With DFT-PBEsol, we obtain for CaF2-type NiSi₂ (at a pressure of 8 GPa) (remark: without LO-TO splitting) a highest zone-center phonon frequency of 359 cm⁻¹.

Calculations on Cs₂IrCl₃I₃ in R3m with SevenNet-l3i5 (machine-learned potential) (remark: without LO-TO splitting) yield a highest zone-center phonon frequency of 291 cm⁻¹.

With DFT-PBEsol, we obtain for ordered Sc₀.₅Al₀.₅N in P3̄m1 (+1.5% biaxial strain parallel to (0001), zero out-of-plane strain) (remark: without LO-TO splitting) a highest zone-center phonon frequency of 722 cm⁻¹.

Calculations on PdGe in P6₃mc (in the unit cell of PbGe) with DFT-PBEsol (remark: without LO-TO splitting) yield a highest zone-center phonon frequency of 92 cm⁻¹.

With PW91, we obtain for a 2D sheet of C (uniaxially strained in-plane by +1%, normal to a shortest lattice vector) (remark: doubtful: the k-mesh, or the interpolation on it, may be too coarse; without LO-TO splitting) a highest zone-center phonon frequency of 1587 cm⁻¹.

Calculations on LuLaPCl in R3m with SevenNet-0 (machine-learned potential) (remark: without LO-TO splitting) yield a highest zone-center phonon frequency of 302 cm⁻¹.

Calculations on InGaO₃ in P6₃/mmc with SevenNet-0 (machine-learned potential) (remark: without LO-TO splitting) yield a highest zone-center phonon frequency of 603 cm⁻¹.

Calculations on In₂GaAs₃ in Imm2 (in the unit cell of In₂GaP₃) with DFT-PBEsol (remark: without LO-TO splitting) yield a highest zone-center phonon frequency of 293 cm⁻¹.

Calculations on ZrGeO₄ in P2₁2₁2 with SevenNet-0 (machine-learned potential) (remark: without LO-TO splitting) yield a highest zone-center phonon frequency of 727 cm⁻¹. In experiments on ZrGeO4 (I41/a), the highest zone-centre phonon is 802 cm⁻¹ (powder, Raman spectroscopy).

With DFT (LDA), we obtain for Ga₂AsBr in R3m ((0001) in-plane biaxial strain of +0.5%) (remark: without LO-TO splitting) a highest zone-center phonon frequency of 281 cm⁻¹.

Calculations on ordered Ga₀.₅In₀.₅N in P3m1 with MACE-MPA-0 (machine-learned potential) (remark: without LO-TO splitting) yield a highest zone-center phonon frequency of 634 cm⁻¹.

Calculations on RuCoAl2 in P4/mmm (at 3 GPa) with DFT-PBEsol (remark: without LO-TO splitting) yield a highest zone-center phonon frequency of 396 cm⁻¹.

Calculations on InGa₃SeS₃ in P3m1 with PET-OMAD-S+D3(BJ) (machine-learned potential) (remark: without LO-TO splitting) yield a highest zone-center phonon frequency of 343 cm⁻¹.

With MACE-MPA-0+D3(BJ) (machine-learned potential), we obtain for HfSSe in P2/m ((100) in-plane biaxial strain of +3%) (remark: without LO-TO splitting) a highest zone-center phonon frequency of 294 cm⁻¹.

With PW91, we obtain for InCu₃O₂ in R3̄m ((0001) in-plane biaxial strain of +2.4%) (remark: without LO-TO splitting) a highest zone-center phonon frequency of 600 cm⁻¹.

With PET-MAD-S 1.6 (machine-learned potential), we obtain for GeHgTe2 in R-3m (remark: without LO-TO splitting) a highest zone-center phonon frequency of 149 cm⁻¹.

With DFT-PBEsol, we obtain for fluorite-type PtAl2 in Fm-3m (remark: without LO-TO splitting) a highest zone-center phonon frequency of 299 cm⁻¹.

With PBE+D3(BJ), we obtain for CdSnS₂ in R3m (remark: without LO-TO splitting) a highest zone-center phonon frequency of 297 cm⁻¹.

Calculations on Mn₂Co₂N in Cmmm with PET-OMat-S (machine-learned potential) (remark: without LO-TO splitting) yield a highest zone-center phonon frequency of 559 cm⁻¹.

With DFT (LDA), we obtain for CdCl2-type NiCl₂ ((0001) in-plane biaxial strain of +1%) (remark: without LO-TO splitting) a highest zone-center phonon frequency of 279 cm⁻¹.

Calculations on ordered Nb₀.₅Ta₀.₅C in P4/mmm (in the unit cell of VTaC₂) with PET-OMat-S (machine-learned potential) (remark: without LO-TO splitting) yield a highest zone-center phonon frequency of 677 cm⁻¹.

With DFT-r2SCAN, we obtain for LiBiGe₂O₆ in P4/mmm (at a pressure of 6 GPa) (remark: without LO-TO splitting) a highest zone-center phonon frequency of 930 cm⁻¹.

Calculations on 3C-SiC in F4̄3m (uniaxially strained by +1.5% along [110]) with DFT-PBE (remark: without LO-TO splitting) yield a highest zone-center phonon frequency of 775 cm⁻¹. Experimentally, unstrained SiC (3C (zinc blende), F-43m) has a highest zone-centre phonon of 797.5 cm⁻¹ (292 K, FTIR reflectance).

With GFN1-xTB (tight binding), we obtain for WMo₃S₅Se₃ in Pm (strained +2.25% in shear between [010] and [001]) (remark: doubtful: it relaxed to a cell whose proportions differ from the given one's by over 8%; without LO-TO splitting) a highest zone-center phonon frequency of 404 cm⁻¹.

Calculations on 1T-NbTe₂ in P3̄m1 ((0001) in-plane biaxial strain of -1.5%) with vdW-DF-C09 (remark: without LO-TO splitting) yield a highest zone-center phonon frequency of 263 cm⁻¹. In the lab, unstrained NbTe2 (monoclinic distorted 1T, C2/m) shows a highest zone-centre phonon of 254.1 cm⁻¹ (Raman spectroscopy).

Calculations on TiWPtAl in P4mm with DFT-PBEsol (remark: without LO-TO splitting) yield a highest zone-center phonon frequency of 333 cm⁻¹.

Calculations on CuCrO₂ in R3̄m with DFT-PBEsol (remark: not the ground state; without LO-TO splitting) yield a highest zone-center phonon frequency of 681 cm⁻¹. As measured, CuCrO2 (R-3m) has a highest zone-centre phonon of 703 cm⁻¹ (3-layer polytype, powder, Raman).

With r²SCAN+D3(BJ), we obtain for AgI in Fm3̄m (remark: without LO-TO splitting) a highest zone-center phonon frequency of 66 cm⁻¹. In the lab, AgI (P63mc) shows a highest zone-centre phonon of 112 cm⁻¹ (nanostructure, Raman scattering).

Calculations on a 2D sheet of InSe with DFT (LDA) (remark: without LO-TO splitting) yield a highest zone-center phonon frequency of 235 cm⁻¹.

Calculations on Pt₃Ni₃Al₂ in Pmmm with EAM (force field) (remark: without LO-TO splitting) yield a highest zone-center phonon frequency of 307 cm⁻¹.

Calculations on B2 SrCd with DFT-PBE (remark: without LO-TO splitting) yield a highest zone-center phonon frequency of 97 cm⁻¹.

With DFT-PBEsol, we obtain for MgGeN₂ in P3m1 ((0001) in-plane biaxial strain of -1.5%) (remark: without LO-TO splitting) a highest zone-center phonon frequency of 849 cm⁻¹.